Measurements on SiO2 (P42/mnm) find an optical gap of 8.75 eV (single crystal, 290 K, optical absorption threshold). Measurements on SiO2 (γ-tridymite (orthorhombic)) find a density of 2.26 g/cm³ (293 K).
Q: What does r2SCAN0 give for SiO$_{2}$ (silicon(IV) oxide) [Ia-3d]?
A: The calculated least direct gap is 8.75 eV, the density is 2.33 g/cm³ and the energy above competing phases is 12 meV/atom.